Calculated properties

| formula | symmetry | theory | bulk modulus K [GPa] | measured |
|---|---|---|---|---|
| ZnSc2Se4 | Fd-3m | r²SCAN+rVV10 | 71 | - |
| η-Mn3N2 | #139 | r2SCAN | 138 | - |
| BeAl2Te4 | #82 | r2SCAN | 39 | - |
| scheelite-type YVO4 | - | r²SCAN+rVV10 | 160 | bulk modulus 138 GPa (powder, high-pressure XRD) |
| Mg2Cd2TeSe3 | #8 | r²SCAN+rVV10 | 48 | - |
| Ca2P6O17 | #4 | r2SCAN | 43 | - |
| BiSb3Te6 | #160 | r²SCAN+rVV10 | 31 | Bi0.5Sb1.5Te3 (alloy, R-3m): bulk modulus 43.7 GPa (initial sample before powdering, 4 mass% excess Te, ultrasonic) |
| Ca2AlNbO6 | P21/c | r2SCAN | 189 | - |
| Y3ScO6 | #146 | r²SCAN+rVV10 | 157 | - |
| ZrSnSi | C2/c | r2SCAN | 110 | - |
| MgHfO3 | #148 | r²SCAN+rVV10 | 164 | - |
| Cu2CoSnS4 | I-42m | r2SCAN | 78 | - |
| Y5SnTe4 | #87 | r²SCAN+rVV10 | 65 | - |
| BaBi2O4 | C2/m | r²SCAN+rVV10 | 29 | - |
| CaLaMnSbO6 | #7 | r2SCAN | 149 | - |
| Y2Mn2O7 | Fd-3m | r²SCAN+U | 205 | - |
| MnFeSn | #164 | r2SCAN | 100 | - |
| RaZr2O5 | #12 | r2SCAN | 124 | - |
| Bi17W3O34 | #1 | r²SCAN+U | 51 | - |
| Mg3CdO4 | #221 | r2SCAN | 160 | - |
| M-LiTa3O8 | - | r²SCAN+rVV10 | 126 | - |
| NdCoGe | #129 | r2SCAN | 76 | - |
| LaYAu2 | #38 | r2SCAN | 79 | - |
| Ga4SnSb2Te | #121 | r²SCAN+rVV10 | 51 | - |